According to HSE06, a neutral O vacancy in rutile GeO2 in P42/mnm (under -2% of biaxial strain in the (001) plane, 24-atom cell) has a computed largest energy gap near the Fermi level of 2.084 eV and a computed ε(lowest unoccupied) − ε(highest occupied) of 2.084 eV. As measured, undoped GeO2 (rutile, P42/mnm) has a band gap of 4.68 eV.
According to PBE, C substituting for N (site 7 of 8) in GeSi5N8 in Pm, no. 6 (6.25% C doping) has a computed largest energy gap near the Fermi level of 2.850 eV and a computed ε(lowest unoccupied) − ε(highest occupied) of 0.779 eV.
At the HSE06 level, a neutral Ba vacancy (site 1 of 2) in Ba2BiSbO4Cl2 in Amm2 (30-atom cell) shows a computed largest energy gap near the Fermi level of 2.534 eV and a computed ε(lowest unoccupied) − ε(highest occupied) of 2.534 eV.
According to HSEsol, a neutral Se vacancy (3-fold site) in a sheet of Bi2Se3 (35-atom cell) (remark: doubtful) has a computed largest energy gap near the Fermi level of 0.801 eV.
At the PBEsol level, H substituting for O (next to 1 Ti) in tetragonal PbTiO3 in P4mm, no. 99 (16.7% H doping) (remark: doubtful: the moment doesn't fit the electron count, so bands are partly filled on this k-mesh) shows a computed largest energy gap near the Fermi level of 1.246 eV and a computed ε(lowest unoccupied) − ε(highest occupied) of 0.000 eV.
At the HSE06@PBE level, Te substituting for Cl in alpha-BeCl2 (25% Te doping) shows a computed largest energy gap near the Fermi level of 3.515 eV, a computed ε(lowest unoccupied) − ε(highest occupied) of 1.652 eV, a M_tot per cell of 1 μB and a highest spin magnetic moment among all atomic sites of 0.377 μB.
At the mBJ level, a neutral Ge-on-C antisite in Ge2Si5C in I-4 (32-atom cell) shows a computed largest energy gap near the Fermi level of 0.640 eV and a computed ε(lowest unoccupied) − ε(highest occupied) of 0.640 eV.
At the r2SCAN level, SrBe3O4 in P-62c, no. 190 shows a computed largest energy gap near the Fermi level of 4.556 eV and a computed ε(lowest unoccupied) − ε(highest occupied) of 4.556 eV.
According to PBE0, 3C-SiC in F-43m has a computed largest energy gap near the Fermi level of 2.997 eV and a computed ε(lowest unoccupied) − ε(highest occupied) of 2.997 eV. Measurements on SiC (F-43m) find a band gap of 2.3 eV (β, sphalerite, 298 K).
At the LDA level, a neutral Zr vacancy in SrZrN2 in R-3m (28-atom cell) (remark: doubtful: the moment doesn't fit the electron count, so bands are partly filled on this k-mesh) shows a computed largest energy gap near the Fermi level of 0.932 eV and a computed ε(lowest unoccupied) − ε(highest occupied) of 0.000 eV.
At the rev-vdW-DF2 level, Ca3PbF8 in Pm-3m, no. 221 shows a computed largest energy gap near the Fermi level of 4.989 eV and a computed ε(lowest unoccupied) − ε(highest occupied) of 4.989 eV.
At the HSE06@PBE level, hexagonal ZnTe in P63mc, no. 186 shows a computed largest energy gap near the Fermi level of 2.331 eV and a computed ε(lowest unoccupied) − ε(highest occupied) of 2.331 eV. In the lab, ZnTe (P63mc) shows a band gap of 2.3 eV (nanostructure, micro-photoluminescence of single nanowires at room temperature).